According to GGA-PBEsol, monoclinic Sn2PbHgS3Se (#6) has a modulus of rigidity (Hill average) of 18.24 GPa, a Young's modulus E in the Hill approximation of 46.44 GPa, a Poisson's ratio (Voigt–Reuss–Hill average) of 0.273, a longitudinal sound velocity v_l (polycrystalline) of 2.900 km/s, a S-wave velocity of the polycrystalline material of 1.621 km/s and an elastic-constant Debye temperature T_D of 184.9 K.
According to SevenNet-l3i5+D3(BJ) (machine-learned potential), orthorhombic ScSbS2F2 (#31) has a modulus of rigidity (Hill average) of 13.17 GPa, a Young's modulus E in the Hill approximation of 34.23 GPa, a Poisson's ratio (Voigt–Reuss–Hill average) of 0.299, a longitudinal sound velocity v_l (polycrystalline) of 3.514 km/s, a S-wave velocity of the polycrystalline material of 1.882 km/s and an elastic-constant Debye temperature T_D of 230.5 K.
According to PET-OMat-S (machine-learned potential), hexagonal Sc4C2SbP (#187) has a modulus of rigidity (Hill average) of 52.12 GPa, a Young's modulus E in the Hill approximation of 133.4 GPa, a C11 of 168.7 GPa, a C12 of 81.76 GPa, a C13 of 48.94 GPa and a C33 of 212.1 GPa.
According to GGA-PBEsol, rhombohedral CaGeIn4O8 (#160) has a modulus of rigidity (Hill average) of 37.06 GPa, a Young's modulus E in the Hill approximation of 100.0 GPa, a C11 of 197.3 GPa, a C12 of 103.9 GPa and a C13 of 68.68 GPa.
According to rVV10, SnZnSeTe (Pmn21) has a modulus of rigidity (Hill average) of 11.21 GPa, a Young's modulus E in the Hill approximation of 28.60 GPa and a Poisson's ratio (Voigt–Reuss–Hill average) of 0.276.
At the DFT-LDA level, orthorhombic CdSiPBi (#24) shows a modulus of rigidity (Hill average) of 25.18 GPa, a Young's modulus E in the Hill approximation of 66.14 GPa, an ω_max(Γ) of the simulation cell of 423.3 cm⁻¹, a Poisson's ratio (Voigt–Reuss–Hill average) of 0.313, a longitudinal sound velocity v_l (polycrystalline) of 3.870 km/s and a S-wave velocity of the polycrystalline material of 2.018 km/s.
At the GGA-PBEsol level, orthorhombic Li4Rb2PSb (#25) shows a modulus of rigidity (Hill average) of 11.95 GPa, a Young's modulus E in the Hill approximation of 29.82 GPa, a Poisson's ratio (Voigt–Reuss–Hill average) of 0.248, a longitudinal sound velocity v_l (polycrystalline) of 3.547 km/s and a S-wave velocity of the polycrystalline material of 2.054 km/s.
According to PET-OMat-S (machine-learned potential), orthorhombic SnGaCu (#69) has a modulus of rigidity (Hill average) of 22.27 GPa, a Young's modulus E in the Hill approximation of 60.57 GPa, a Poisson's ratio (Voigt–Reuss–Hill average) of 0.360, a longitudinal sound velocity v_l (polycrystalline) of 3.669 km/s, a S-wave velocity of the polycrystalline material of 1.717 km/s and an elastic-constant Debye temperature T_D of 217.8 K.
At the MACE-MPA-0 (machine-learned potential) level, monoclinic Co3Sc2LuC6 (#5) shows a modulus of rigidity (Hill average) of 100.8 GPa, a Young's modulus E in the Hill approximation of 255.5 GPa, an ω_max(Γ) of the simulation cell of 1248 cm⁻¹, a ΔE_mix vs. Amm2 ScCoC2 and Amm2 LuCoC2 of 9.325 meV per atom, a Poisson's ratio (Voigt–Reuss–Hill average) of 0.267 and a longitudinal sound velocity v_l (polycrystalline) of 6.965 km/s.
According to SevenNet-l3i5+D3(BJ) (machine-learned potential), LiSeO3F (C2/m) has a modulus of rigidity (Hill average) of 8.12 GPa, a Young's modulus E in the Hill approximation of 21.16 GPa and a Poisson's ratio (Voigt–Reuss–Hill average) of 0.302.
At the PET-OMat-S (machine-learned potential) level, Ba2AlNbO6 (Fm-3m) shows a modulus of rigidity (Hill average) of 89.50 GPa, a Young's modulus E in the Hill approximation of 225.9 GPa, a C11 of 236.8 GPa, a C12 of 118.7 GPa, a C44 of 118.2 GPa and an ω_max(Γ) of the simulation cell of 723.3 cm⁻¹.
At the PET-MAD-S 1.6 (machine-learned potential) level, monoclinic HgZnTeSe (#8) shows a modulus of rigidity (Hill average) of 19.24 GPa, a Young's modulus E in the Hill approximation of 50.86 GPa, a Poisson's ratio (Voigt–Reuss–Hill average) of 0.322, a longitudinal sound velocity v_l (polycrystalline) of 3.272 km/s, a S-wave velocity of the polycrystalline material of 1.677 km/s and an elastic-constant Debye temperature T_D of 182.7 K.
According to GGA-PBEsol, trigonal MgCd2S2Te (#156) has a modulus of rigidity (Hill average) of 15.44 GPa, a Young's modulus E in the Hill approximation of 41.99 GPa, a C11 of 76.85 GPa, a C12 of 38.75 GPa, a C13 of 34.30 GPa and a C33 of 81.53 GPa.
At the MACE-MPA-0 (machine-learned potential) level, Ga4Al3PAs6 (R3m) shows a modulus of rigidity (Hill average) of 36.22 GPa, a Young's modulus E in the Hill approximation of 93.68 GPa, a C11 of 134.5 GPa, a C12 of 53.02 GPa, a C13 of 41.50 GPa and a C33 of 138.5 GPa.
At the PET-OMAD-S (machine-learned potential) level, tetragonal In3HfY2 (#123) shows a modulus of rigidity (Hill average) of 38.61 GPa, a Young's modulus E in the Hill approximation of 97.46 GPa, a C11 of 104.7 GPa, a C12 of 42.71 GPa, a C13 of 50.78 GPa and a C33 of 119.8 GPa.
At the PET-MAD-S 1.6 (machine-learned potential) level, orthorhombic TiHfCN (#31) shows a modulus of rigidity (Hill average) of 141.7 GPa, a Young's modulus E in the Hill approximation of 350.7 GPa, a Poisson's ratio (Voigt–Reuss–Hill average) of 0.237, a longitudinal sound velocity v_l (polycrystalline) of 6.739 km/s, a S-wave velocity of the polycrystalline material of 3.955 km/s and an elastic-constant Debye temperature T_D of 577.2 K. Experimentally, TiHfCN (alloy, Fm-3m) has a Poisson's ratio of 0.21 (sound velocity).
According to GGA-PBEsol, triclinic AlAu2AsS4 (#1) has a modulus of rigidity (Hill average) of 9.33 GPa, a Young's modulus E in the Hill approximation of 24.32 GPa, an ω_max(Γ) of the simulation cell of 469.4 cm⁻¹, a Poisson's ratio (Voigt–Reuss–Hill average) of 0.304, a longitudinal sound velocity v_l (polycrystalline) of 2.429 km/s and a S-wave velocity of the polycrystalline material of 1.290 km/s.
At the PET-MAD-S 1.6 (machine-learned potential) level, tetragonal AlPt2TiCa (#119) shows a modulus of rigidity (Hill average) of 37.60 GPa, a Young's modulus E in the Hill approximation of 100.8 GPa, a C11 of 132.9 GPa, a C12 of 85.50 GPa, a C13 of 87.06 GPa and a C33 of 171.6 GPa.
At the PET-MAD-S 1.6 (machine-learned potential) level, monoclinic AgZn3Mg2Sr2Si4 (#8) shows a modulus of rigidity (Hill average) of 35.21 GPa, a Young's modulus E in the Hill approximation of 88.18 GPa, an ω_max(Γ) of the simulation cell of 324.5 cm⁻¹, a ΔE_mix vs. P-3m1 SrMgAg2Si2 and P-3m1 SrMgZn2Si2 of -5.764 meV per atom, a Poisson's ratio (Voigt–Reuss–Hill average) of 0.252 and a longitudinal sound velocity v_l (polycrystalline) of 4.940 km/s.
At the PET-OMAD-S (machine-learned potential) level, trigonal Sb2AlP2As (#164) shows a modulus of rigidity (Hill average) of 36.35 GPa, a Young's modulus E in the Hill approximation of 95.19 GPa, a C11 of 127.3 GPa, a C12 of 49.98 GPa, a C13 of 69.56 GPa and a C33 of 116.3 GPa.
At the GGA-PBEsol level, La4SiGeS2 (I-4m2) shows a modulus of rigidity (Hill average) of 38.77 GPa, a Young's modulus E in the Hill approximation of 98.23 GPa, a C11 of 160.8 GPa, a C12 of 26.50 GPa, a C13 of 21.81 GPa and a C33 of 170.2 GPa.
According to PET-OMat-S (machine-learned potential), cubic RhNi3 (#221) has a modulus of rigidity (Hill average) of 90.80 GPa, a Young's modulus E in the Hill approximation of 236.3 GPa, a C11 of 267.7 GPa, a C12 of 162.9 GPa, a C44 of 131.2 GPa and a Poisson's ratio (Voigt–Reuss–Hill average) of 0.301.
According to GGA-PBEsol, rhombohedral strontium plumbate (SrPbO3) (#148) has a modulus of rigidity (Hill average) of 36.70 GPa, a Young's modulus E in the Hill approximation of 98.30 GPa, a C11 of 175.2 GPa, a C12 of 102.1 GPa and a C13 of 65.31 GPa.
According to PET-OMat-S (machine-learned potential), orthorhombic CrVNb4 (#38) has a modulus of rigidity (Hill average) of 21.24 GPa, a Young's modulus E in the Hill approximation of 61.26 GPa, an ω_max(Γ) of the simulation cell of 252.0 cm⁻¹, a ΔE_mix vs. Cmmm V5Cr and Cmmm Nb5Cr of 26.16 meV per atom, a Poisson's ratio (Voigt–Reuss–Hill average) of 0.442 and a longitudinal sound velocity v_l (polycrystalline) of 5.055 km/s.